First-principles data

Compound; Space group; Case; experiment; Theory; Remark; Result
C3Si; P-4m2; (001) biaxial strain, ε = +2%; -; GFN1-xTB (tight binding); -; calculated bandgap 2.28 eV
B3 AlP; -; (001) biaxial strain, ε = +1.5%; -; PET-OMAD-S (machine-learned potential); -; cell volume per atom 20.7 Å³ per atom
Nb6InSn; Pm-3; -; -; MACE-MPA-0 (machine-learned potential); -; "GH 61.93 GPa; aggregate Young's modulus Y (VRH) 158.9 GPa; elastic stiffness constant C11 204.0 GPa; elastic stiffness constant C12 81.21 GPa; elastic stiffness constant C44 62.28 GPa"
AuAg3; Cmmm; uniaxial strain ε = -1.5% along [001]; -; PET-OMat-S (machine-learned potential); -; "strain energy 0.749 meV/atom; uniaxial stress (tension positive) -0.918 GPa"
Cs2SbCl6; I41/amd; -3% biaxial strain in the (100) plane; -; PBEsol; -; cell volume per atom 29.6 Å³ per atom
CrTa3N4; R-3m; -; -; MACE-MPA-0 (machine-learned potential); -; cell volume per atom 10.2 Å³ per atom
CrOCl; -; sheet; -; PBE+U; -; electron band mass 1.09 m_e
In2AlGaO6; P-6m2; -; -; LDA; -; calculated direct gap Eg,dir 2.071 eV
TiNb4C2N3; R-3m; under 5 GPa; -; PET-OMat-S (machine-learned potential); -; cell volume per atom 10.8 Å³ per atom
rock-salt ZnSe; -; -; ZnSe (cubic, F-43m): density = 5.26 g/cm³; PBE+D3(BJ); -; "volumetric mass density 6.514 g/cc; nearest-neighbor distance averaged over all atoms 2.640 Å; a 5.280 Å; closest interatomic contact involving zinc 2.640 Å"
In4TeSeS2; P3m1; -; -; MACE-MPA-0+D3(BJ) (machine-learned potential); -; "elastic stiffness constant C44 8.99 GPa; VRH Poisson's ratio 0.256"
Ni2GaBi; Pmn21; (001) biaxial strain, ε = +0.8%; -; MACE-MPA-0 (machine-learned potential); -; cell volume per atom 16.3 Å³ per atom
NbMo3S8; P-6m2; uniaxially strained by +1.5% along [0001], zero transverse strain; -; PBE+D3(BJ); -; "nearest-neighbor distance averaged over all atoms 2.416 Å; shortest center-to-vertex distance in the S coordination polyhedron 2.407 Å; longest center-to-vertex distance in the S coordination polyhedron 2.443 Å"
LiInOTe; Pmm2; -2.25% biaxial strain in the (001) plane; -; PBE; -; "average DOS within approximately ±0.2 eV of the Fermi level 0.278 states/eV per atom; Fermi-surface average of vF 4.802 10⁵ m/s; mean in-plane stress σ∥ (positive = tensile) -1.018 GPa"
ScAl3O6; R3; -; -; HSE06; -; calculated direct gap Eg,dir 7.084 eV
Cr2WMoN4; P3m1; P3m1 order with 9% unlike pairs; -; PBE; -; cell volume per atom 9.2 Å³ per atom
Ta2TiNbV2C4; Pm; -; -; MACE-MPA-0 (machine-learned potential); -; min. optical phonon freq. at Γ (imag. as negative) 113.8 cm-1
PtTi; Pm-3m; on the lattice of NiTi; -; PBEsol; -; "average DOS within approximately ±0.2 eV of the Fermi level 1.248 states/eV per atom; Fermi-surface average of vF 4.565 10⁵ m/s; elastic stiffness constant C11 322.5 GPa; elastic stiffness constant C12 445.1 GPa; elastic stiffness constant C44 116.9 GPa"
ferrite (Fe); -; +3% biaxial strain in (001), no Poisson relaxation; unstrained Fe (bcc, Im-3m): saturation moment per atom = 2.2 μB (0 K); PBEsol; -; net magnetization 2.25 μB/atom
Hf2GeSiO8; I-4; uniaxial strain ε = -1.5% along [100]; -; PBEsol; -; calculated bandgap 4.55 eV
ZrTiFe2H2; Amm2; -; -; PBE; -; cell volume per atom 10.5 Å³ per atom
BaHf3O6; R32; -; -; SevenNet-l3i5 (machine-learned potential); doubtful: it relaxed to a cell whose proportions differ from the given one's by over 8%; min. optical phonon freq. at Γ (imag. as negative) -170.9 cm-1
NbSnS4; P2/m; uniaxial strain ε = -1.5% along [010]; -; PBE+D3(BJ); -; "a 5.607 Å; cell parameter along the b axis 3.445 Å; unit cell dimension c 6.464 Å; volumetric mass density 4.521 g/cc; nearest-neighbor distance averaged over all atoms 2.491 Å; shortest center-to-vertex distance in the S coordination polyhedron 2.473 Å"
NiSi; Pmmn; -1.2% uniaxial strain along [010]; unstrained NiSi (Pnma): volume = 12.10 Å³/atom (diffraction); r2SCAN; -; cell volume per atom 11.3 Å³ per atom
CdZn3O4; Cm; (001) biaxial strain, ε = +3.6%; CdZn3O4 (alloy, P63mc): band gap = 2.46 eV (film, near-band-edge luminescence); PBE0@PBE; -; calculated direct gap Eg,dir 2.535 eV
Al3PAs2; I-4m2; -; -; PBEsol; -; cell volume per atom 22.1 Å³ per atom
NbMoN2; Pmm2; -; -; LDA (VWN)+SOC; -; average DOS within approximately ±0.2 eV of the Fermi level 0.387 states/eV per atom
IrIn6Sn2O8; Fm-3m; -; -; SevenNet-0 (machine-learned potential); -; "GH 20.04 GPa; aggregate Young's modulus Y (VRH) 56.20 GPa; elastic stiffness constant C11 163.2 GPa; elastic stiffness constant C12 62.63 GPa; elastic stiffness constant C44 9.61 GPa; VRH Poisson's ratio 0.403"
Cd10SSe9; Cm; -; -; optB88-vdW; doubtful: it includes the strain energy of another functional's geometry; E_f -0.62 eV/atom
CdBr2; -; sheet; -; r2SCAN; -; CBM depth below vacuum 3.89 eV
NiTiCl6; R3; -3% biaxial strain in the (0001) plane; -; rev-vdW-DF2; -; lattice strain perpendicular to the (0001) planes 1.274 %
TaInS2; P-6m2; -; -; PBE; -; E_f -0.87 eV/atom